Computed values

compound & space group & system & measured & functional & remark & result \\
\hline
PrCoGe3 & I4mm, #107 & (100)-oriented surface, 6.4 Å film & - & MACE-MPA-0 (machine-learned potential) & - & surface energy 1.06 J/m² \\
MgGeSbAs & I212121 & - & - & r2SCAN & - & formation energy -0.23 eV per atom \\
Th3Sb4 & I-43d, #220 & substitutional S impurity at the Sb site (S_Sb), 1 in 16 & - & HSE06 & - & calculated gap between filled and empty levels 0.000 eV \\
Ca3Pt7Cu2 & C2/m, #12 & neutral Cu on the Ca site (Cu_Ca) (16-fold site), 36-atom cell, from the pure elements & - & optB88-vdW & doubtful: it includes the strain energy of another functional's geometry & formation energy 3.23 eV \\
RbLi2YCl6 & R-3 & - & - & PBEsol & - & shear modulus (Hill average) 8.05 GPa; Young's modulus (Hill average) 20.64 GPa; elastic constant C11 33.90 GPa; elastic constant C12 11.03 GPa; elastic constant C13 7.59 GPa \\
FePtPd2Ni12 & Pmm2, #25 & neutral Pt on the Ni site (Pt_Ni) (site 4 of 8), 32-atom cell, from the pure elements & - & r2SCAN+rVV10 & doubtful: it includes the strain energy of another functional's geometry & formation energy -0.25 eV \\
Sc2Ni2In & - & (100) film, about 7 Å thick (on the ordered crystal's own axes), with Cu for the outermost Ni & - & r2SCAN & - & density of states within about 0.2 eV of the Fermi level 0.708 states/eV per atom \\
Cd4AtCl7 & P1 & - & - & HISS+SOC & doubtful: it includes the strain energy of another functional's geometry & energy of mixing from CdAt2 and CdCl2 in the I-42d structure 4.342 meV/atom \\
Sr2Rh3Sn & R-3m, #166 & neutral Sn on the Rh site (Sn_Rh), 24-atom cell & - & SG4 & - & density of states within about 0.4 eV of the Fermi level 0.591 states/eV per atom \\
SrScP & P4/nmm, #129 & (100)-oriented surface, 10.4 Å film & - & r2SCAN & - & work function 3.17 eV \\
Hf3Zr3GaBi2 & P-62m & - & - & rev-vdW-DF2 & doubtful: it includes the strain energy of another functional's geometry & formation energy -0.40 eV per atom \\
Sc6IrTe2 & P-62m, #189 & - & a = 7.669, c = 3.844 Å (polycrystal, 1.5 K, neutron diffraction) & r2SCAN & - & lattice constant a 7.758 Å; lattice constant c 3.838 Å; density 5.952 g/cm³; mean distance to the nearest neighbour 2.859 Å; mean distance from Te to its 9 nearest neighbours 3.055 Å \\
Ti2NAs & P63/mmc, #194 & neutral missing Ti atom (v_Ti), 32-atom cell, from the pure elements & - & PBEsol & - & formation energy 3.69 eV \\
CaTiSb2 & R-3m, #166 & substitutional Ga impurity at the Ti site (Ga_Ti), 1 in 7 & - & PBEsol & - & substitution energy 1.65 eV \\
Al2SeSTe & Cc, #9 & - & - & SevenNet-0 (machine-learned potential) & - & volume 28.3 Å³ per atom \\
W3VS4Te4 & P3m1 & - & - & MGGAC & - & spin polarisation near the Fermi level -28.07 %; largest spin moment on one atom 1.071 μB \\
Ta2Co & I4/mcm, #140 & substitutional Na impurity at the Ta site (Na_Ta), 1 in 16 & - & r2SCAN & - & density of states within about 0.4 eV of the Fermi level 0.908 states/eV per atom \\
Hf6Al2N & Fm-3m & - & - & PBEsol & - & Poisson's ratio (Hill average) 0.333; longitudinal speed of sound in a polycrystal 4.240 km/s; transverse speed of sound in a polycrystal 2.123 km/s; elastic Debye temperature 269.6 K \\
In3Ga4AlN8 & R3m & neutral Ga vacancy (site 2 of 4), 48-atom cell & - & r2SCAN & - & mean outward shift of the defect site's first shell of neighbours 0.279 Å; largest shift of a host atom 0.305 Å \\
ScZr2Rh4Zn & R-3m, #166 & substitutional Li impurity at the Zn site (Li_Zn), 1 in 4 & - & r2SCAN & - & lattice constant a 4.510 Å; lattice constant c 22.15 Å; mean distance from the doped site to its 14 nearest neighbours 2.931 Å; change in volume per atom -0.114 % \\
Hf3Ta3Ir10 & P2/m & - & - & r2SCAN & - & formation energy -0.79 eV per atom \\
SrMg5In6 & - & thin (010)-oriented layer, about 7 Å thick ({110} on the underlying tetragonal axes), with Al for the outermost In & - & PBEsol & - & mean distance to the nearest neighbour 3.055 Å; height between the outermost atoms 4.831 Å; distance from a replaced site to the nearest atom of the rest of the film 2.900 Å \\
Mg2Ga9Al & P4/mmm & - & - & LDA & - & density of states within about 0.4 eV of the Fermi level 0.370 states/eV per atom \\
Ir8Ni3 & C2/m, #12 & (100)-oriented surface, 8.1 Å film & - & PBEsol & - & surface energy 3.36 J/m² \\
Ag2Cd3HgAl2S8 & Pm & - & - & r2SCAN & - & volume 23.5 Å³ per atom \\
MgZn2S2Se & Cm & - & - & r2SCAN & - & lattice constant a 13.04 Å; lattice constant b 3.939 Å; lattice constant c 5.586 Å \\
Y3CuSiS7 & P63, #173 & substitutional Te impurity at the S site (Te_S) (site 1 of 3), 1 in 28 & - & HSE06 & doubtful: it includes the strain energy of another functional's geometry & substitution energy 1.64 eV \\
Tl2ReCl6 & Fm-3m, #225 & (111)-oriented surface, 5.6 Å film & - & r2SCAN & not the ground state & net magnetic moment 0.33 μB per atom \\
ordered InAl1.5Ga0.5NAs2 & P1, #1 & - & - & PBEsol & - & volume 19.5 Å³ per atom \\
ordered Zr0.5Ti0.5TaSi4 & Amm2, #38 & neutral Si on the Ta site (Si_Ta), 36-atom cell & - & HSE06 & - & density of states within about 0.4 eV of the Fermi level 0.300 states/eV per atom \\
Ta2WMn & Fm-3m, #225 & - & - & WC & - & density of states within about 0.4 eV of the Fermi level 0.637 states/eV per atom \\
Nb8Fe & Fmmm, #69 & (001)-oriented surface, 20.5 Å film & - & HSE06 & - & calculated band gap 0.00 eV \\